Task: estimate the PET-OMAD-S (machine-learned potential) result for ZrMo3N4 [P-3m1].
Answer: VRH shear modulus G 204.6 GPa, VRH Young's modulus 504.6 GPa, elastic constant C11 504.7 GPa, elastic constant C12 186.4 GPa, elastic constant C13 200.2 GPa and elastic constant C33 680.4 GPa

Q: What does PBEsol give for C15 TiCo2 [Fd-3m] (+3% uniaxial strain along [001])?
A: The mean atomic volume is 11.9 A^3/atom.
Experimentally, unstrained TiCo2 (Fd-3m) has a volume of 12.55 Å³/atom (diffraction).

Q: What does PBEsol give for Ag [Fm-3m]?
A: The average DOS within approximately ±0.2 eV of the Fermi level is 0.265 states/eV per atom and the ⟨vF⟩ is 14.12 10⁵ m/s.

Task: estimate the PBE result for InGa5P5As [P3m1] (-1% strain applied along the [0001] axis) (remark: doubtful).
Answer: one-third of the trace of the high-frequency dielectric tensor 11.39

Task: estimate the PBEsol result for Li2TaNbO6 [R3] (ε_biax = +0.75% in the (11-20) plane).
Answer: lattice constant a 5.161 Å, unit-cell edge length c 13.90 Å, density ρ 6.000 g/cc, mean NN distance 1.931 Å, distance from niobium to the closest atom in its first coordination shell 1.893 Å and longest center-to-vertex distance in the Nb coordination polyhedron 2.110 Å

Q: What does PBEsol give for Ta2CrC3 [Immm] (+2% biaxial strain in the (001) plane)?
A: The mean atomic volume is 10.6 A^3/atom.

Q: What does MS2 give for PbSnO3 [P4mm] (remark: doubtful: it includes the strain energy of another functional's geometry)?
A: The enthalpy of formation is -1.44 eV atom⁻¹.

Task: estimate the GLLB-SC result for ZnPbO2 [P4mm] (external pressure of 3 GPa).
Answer: calculated direct gap Eg,dir 3.376 eV

Task: estimate the PBE result for MnSbSe2I [C2/m] (+4.5% biaxial strain in the (001) plane, other dimensions held).
Answer: largest on-site spin moment 4.356 Bohr magnetons, E_strain 23.56 meV/atom and mean in-plane stress (negative in compression) 2.688 GPa

Task: estimate the MACE-MPA-0+D3(BJ) (machine-learned potential) result for Ba2TiPbO6 [Fm-3m].
Answer: bulk modulus B0 136 GPa

Q: What does PBE give for AgInBi2 [Immm] (ε_biax = +2% in the (001) plane)?
A: The lattice constant a is 3.611 Å, the lattice parameter b is 4.771 Å, the unit-cell edge length c is 13.49 Å, the density ρ is 9.152 g/cc, the mean NN distance is 3.033 Å and the distance from bismuth to the closest atom in its first coordination shell is 3.075 Å.

Q: What does SevenNet-0 (machine-learned potential) give for WC-type niobium nitride (ε_biax = +0.75% in the (0001) plane)?
A: The E_strain is 2.211 meV/atom and the mean in-plane stress (negative in compression) is 4.205 GPa.